DFT-PBEsol run on RbErS2 (space group R-3m), at 6 GPa finished: cell length a = 3.858 Å, c lattice constant = 21.86 Å, crystal density = 5.601 g/cc, mean NN distance = 2.773 Å, shortest center-to-vertex distance in the Er coordination polyhedron = 2.654 Å, longest Er bond length in the first coordination shell = 2.654 Å [measured: RbErS2 (R-3m) at ambient pressure: a = 4.026, c = 22.802 Å (293 K, diffraction)]
rev-vdW-DF2 run on W3ZrS7Te (space group P3m1) finished: DOS near E_F (about ±0.4 eV) = 0.164 states/eV per atom